| crystal | space group | system | functional | remark | result | lab value |
|---|---|---|---|---|---|---|
| AgBiS2 | P3121 | - | DFT-r2SCAN | - | incompressibility 40 GPa | - |
| Ba<sub>3</sub>CdTi<sub>4</sub>O<sub>12</sub> | #229 | - | DFT-HSE06 | - | enthalpy of formation -2.95 eV atom⁻¹ | - |
| CsHgBr3 | Pm-3m | (211) surface | r²SCAN+rVV10 | - | ionization energy 6.17 eV | - |
| Sr<sub>4</sub>PtAs<sub>2</sub> | #122 | temperature: 300 | Boltzmann equation in r²SCAN | - | Tr(κ<sub>L</sub>)/3 at 300 K from DFT (r2SCAN) and the Boltzmann transport equation 1.07 W/m·K; lattice contribution to the thermal conductivity along the least conducting axis at 300 K, calculated by solving the BTE with the r²SCAN functional 1.00 W/m·K; κ<sub>L</sub> anisotropy (max/min) at 300 K from the r²SCAN phonon BTE 1.20; mean phonon Γ/ω at 300 K (r2SCAN BTE) 2.34 %; coherence fraction κ<sub>C</sub>/(κ<sub>P</sub> + κ<sub>C</sub>) at 300 K from r2SCAN BTE calculations 20.51 % | - |
| PbPd<sub>3</sub>O<sub>8</sub> | #6 | - | DFT-r2SCAN | - | net magnetic moment μ 0.00 Bohr magnetons per atom | - |
| GeNb<sub>9</sub>O<sub>9</sub>Br<sub>20</sub>F | #8 | - | DFT-r2SCAN | - | rigidity modulus 12 GPa; elastic modulus (E) 29 GPa | - |
| ScTiSbO<sub>6</sub> | #149 | - | DFT-r2SCAN | - | enthalpy of formation -2.75 eV atom⁻¹ | - |
| Cs<sub>4</sub>Cu<sub>2</sub>HgO<sub>4</sub> | #12 | temperature: 300 | Boltzmann equation in PET-MAD, on a structure that the potential relaxed and DFT didn't | - | off-diagonal share of the lattice thermal conductivity at 300 K in an MLIP-based BTE calculation 45.00 %; MLIP-BTE ratio of four-phonon to total scattering for heat-conducting modes at T = 300 K 16.0 %; mean free path above which phonons carry half of the heat at 300 K (Boltzmann transport, machine-learned potential) 3.9 nm; MLIP lattice thermal conductivity in the a direction at 300 K from the phonon BTE 0.45 W/m·K; MLIP-BTE κ<sub>l</sub> ∥ b at 300 K 0.44 W/m·K; c-axis κ<sub>lat</sub> at 300 K from Boltzmann transport with a machine-learned force field 0.45 W/m·K | - |
| FeNi9 | P4/m | - | DFT-r2SCAN | - | net magnetic moment μ 0.94 Bohr magnetons per atom | Fe0.1Ni0.9 (alloy, Fm-3m): saturation moment per atom = 0.868 μB (5 K, SQUID magnetometry) |
| Ca<sub>5</sub>Ir<sub>3</sub>O<sub>12</sub> | #189 | - | DFT-r2SCAN | the magnetic order is undecided | net magnetic moment μ 0.08 Bohr magnetons per atom | - |
| CuPN<sub>2</sub> | #166 | - | DFT-r2SCAN | - | calculated minimum direct band gap 1.11 eV | - |
| ZnInF<sub>3</sub> | #194 | (11-23) surface | DFT-r2SCAN | perhaps lowered by a distortion | surface formation energy 0.34 J/m^2 | - |
| Li<sub>3</sub>CuO<sub>2</sub>F<sub>2</sub> | #12 | - | r²SCAN+rVV10 | - | V/N 8.5 A^3/atom | - |
| MgZnIn2 | P4/mmm | - | r²SCAN+rVV10 | - | net magnetic moment μ 0.00 Bohr magnetons per atom | - |
| HfMo<sub>2</sub> | #227 | (1 0 0) surface | DFT-r2SCAN | - | work function Φ 3.79 eV | - |
| maricite sodium iron phosphate | - | - | r²SCAN+U | without LO-TO splitting | highest-frequency Γ mode without LO–TO splitting 1120 cm-1 | - |
| K<sub>11</sub>In(PO<sub>4</sub>)<sub>4</sub> | #1 | - | DFT-HSE06 | - | calculated minimum direct band gap 5.07 eV | - |
| CsCuSeS<sub>3</sub> | #198 | - | r²SCAN+rVV10 | - | incompressibility 16 GPa | - |
| ZrSn<sub>2</sub>O<sub>6</sub> | #31 | - | DFT-r2SCAN | - | rigidity modulus 98 GPa; elastic modulus (E) 255 GPa | - |
| Zr2Ti2Nb5Pb | P4/mmm | - | DFT-r2SCAN | - | incompressibility 131 GPa | - |
| arsenic trisulfide (As<sub>2</sub>S<sub>3</sub>) | #164 | temperature: 600, bands: hse06, doping: 21 | Boltzmann transport with scattering in proportion to the density of states (r²SCAN's bands fitted to HSE06's, with spin-orbit coupling) | - | n-type Seebeck coefficient S (n = 10²¹ cm⁻³, T = 600 K, τ⁻¹ ∝ DOS) -17 μV K⁻¹; Seebeck coefficient at 600 K and a hole concentration of 10²¹ cm⁻³ with a scattering rate proportional to the density of states 101 μV K⁻¹ | - |
| cinnabar (mercury sulfide) | #152 | temperature: 900, bands: hse06, carriers: electrons, doping: 19 | AMSET without the carriers' screening of phonons (r²SCAN's bands fitted to HSE06's, with spin-orbit coupling) | - | AMSET electron drift mobility at T = 900 K 12 cm2/V·s; AMSET electron mobility along the second-best axis at 900 K 10 cm2/V·s; polar optical phonon (POP) fraction of intrinsic electron scattering at 900 K 98 %; polar optical phonon scattering rate of electrons in the pure crystal at 900 K 303.8 per ps; electron drift mobility μ computed using AMSET at a carrier density of 10¹⁹ cm⁻³ and 900 K 12 cm2/V·s; AMSET n-type conductivity at 900 K for n = 10¹⁹ cm⁻³ 20 S/cm | - |
| NaPb<sub>2</sub>LaSnSe<sub>5</sub> | #1 | - | DFT-r2SCAN | - | ρ 6.27 g/cm³; formation energy with respect to competing phases 15 meV atom⁻¹; cohesive energy (E<sub>coh</sub>) 3.81 eV atom⁻¹ | - |
| Sr3Co(CN)3 | P63/m | - | G0W0 with spin-orbit coupling | - | calculated bandgap energy 2.08 eV | - |